Computed values

Bi$_3$AlO$_6$ [P1] by r²SCANh => computed E$_g$^dir 4.17 eV, D$_{calc}$ 7.86 g/cm3
SrCaPb$_2$O$_6$ [R3] by DFT-HSE06 => computed E$_g$^dir 2.96 eV
Si9C9F [P-3m1] by DFT-HSE06 => computed E$_g$^dir 3.78 eV
Hf$_2$N$_2$Te [C2/c] by DFT-HSE06 => computed E$_g$^dir 2.13 eV, computed fundamental gap including spin–orbit effects 1.95 eV
CuAl2VN4 [Pmn21] by DFT-HSE06 => computed E$_g$^dir 2.24 eV
Mn$_2$TiO$_5$ [Cmc2$_1$] by DFT-HSE06 => computed E$_g$^dir 2.77 eV, E$_{compound}$ − E$_{competing}$ phases 49 meV/atom
La$_2$YTaO$_5$Se$_2$ [Cmcm] by DFT-HSE06 => computed E$_g$^dir 2.75 eV
NaAgGeSeS2 [Cc] by DFT-HSE06 => computed E$_g$^dir 2.37 eV, computed fundamental gap including spin–orbit effects 2.27 eV
BaCaAl$_4$Si$_4$O$_{16}$ [P$\bar{3}$] by DFT-HSE06 => computed E$_g$^dir 6.63 eV
BiIn2AsO6 [R3] by HSEsol => computed E$_g$^dir 4.47 eV, D$_{calc}$ 6.29 g/cm3, E$_{compound}$ − E$_{competing}$ phases 88 meV/atom
Mg2Ti3Se8 [P213] by DFT-HSE06 => computed E$_g$^dir 1.18 eV
W4O11 [P2/c] by DFT-HSE06 => computed E$_g$^dir 0.78 eV
CaMgCd$_2$S$_4$ [Pc] by DFT-HSE06 => computed E$_g$^dir 3.30 eV, computed fundamental gap including spin–orbit effects 3.29 eV, D$_{calc}$ 3.33 g/cm3, E$_{compound}$ − E$_{competing}$ phases 77 meV/atom
LiPdF6 [R-3] by DFT-HSE06 => computed E$_g$^dir 1.29 eV
SbO(SO$_4$)F [P2$_1$/c] by DFT-HSE06 => computed E$_g$^dir 3.69 eV
TlAsO$_2$ [Pbcm] by DFT-HSE06 => computed E$_g$^dir 3.22 eV, computed fundamental gap including spin–orbit effects 3.09 eV
MnO3Cl [Cmc21] by HSE06+D3 => computed E$_g$^dir 3.19 eV, D$_{calc}$ 2.59 g/cm3
RaCO$_3$ (radium carbonate) [P2$_1$/m] by DFT-HSE06 => computed E$_g$^dir 6.31 eV
Li$_3$Ca$_2$AlAs$_2$Se$_2$ [P2/m] by r²SCAN+rVV10 => computed E$_g$^dir 1.52 eV
Bi2GeO5 [Cmc21] by DFT-HSE06 => computed E$_g$^dir 3.86 eV [measured: Bi2GeO5 (orthorhombic, Cmc21): optical gap = 3.35 eV (powder, nanostructure, from absorption edge near 370 nm, nanosheet microflowers, UV-vis diffuse reflectance)]
Cs$_3$BS$_3$ [R$\bar{3}$c] by DFT-HSE06 => computed E$_g$^dir 3.16 eV, computed fundamental gap including spin–orbit effects 3.15 eV
2H-aluminum monophosphide by DFT-HSE06 => computed E$_g$^dir 3.25 eV [measured: AlP (zincblende, F-43m): smallest direct gap = 3.63 eV (at zone centre, extrapolated to 0 K)]
Ag8MnGa7O8SeS7 [P1] by DFT-HSE06 => computed E$_g$^dir 0.96 eV
Pb$_2$Lu$_2$Bi$_4$O$_{11}$ [Cm] by r²SCAN+U => computed E$_g$^dir 1.16 eV
SnGeTe$_2$ [R3m] by DFT-HSE06 => computed E$_g$^dir 0.77 eV, computed fundamental gap including spin–orbit effects 0.41 eV
Li$_3$Ti$_3$V$_5$Co$_8$Si$_8$ [Pmm2] by DFT-r2SCAN => computed E$_g$^dir 1.09 eV
Ti$_2$V$_2$O$_9$ [C2/m] by DFT-HSE06 => computed E$_g$^dir 3.52 eV
BiCuBr$_4$ [P4$_1$22] by DFT-HSE06 => computed E$_g$^dir 2.74 eV, computed fundamental gap including spin–orbit effects 2.18 eV
Ta$_2$Pt$_3$Se$_4$S$_4$ [Pbam] by DFT-HSE06 => computed E$_g$^dir 1.20 eV
K$_8$Tl$_3$Ta$_2$O$_6$F$_9$ [I4mm] by DFT-HSE06 => computed E$_g$^dir 4.03 eV
BC$_{18}$O$_2$F$_{15}$ [P$\bar{1}$] by DFT-HSE06 => computed E$_g$^dir 4.83 eV
SiO2 [C2/m] by DFT-HSE06 => computed E$_g$^dir 7.42 eV [measured: SiO2 (P42/mnm): optical gap = 8.75 eV (single crystal, 290 K, optical absorption threshold)]